First-principles data

AlB2-type niobium diboride (P6/mmm, No. 191), -1% uniaxial strain along [0001] by DFT-r2SCAN => resistivity from phonons at 300 K (in the basal plane) 9.519 μΩ cm, resistivity from phonons at 300 K (along c) 8.912 μΩ cm, electron-phonon coupling constant λ 0.760, electrons' mean free path at 300 K 7.197 nm; vs experimental value: unstrained NbB2 (P6/mmm): resistivity 32 μΩ cm (300 K), electron–phonon coupling constant 0.36 (polycrystal, by McMillan's formula, McMillan formula from calorimetric Tc and Debye temperature); unstrained NbB2 (hexagonal, P6/mmm): resistivity 32 μΩ cm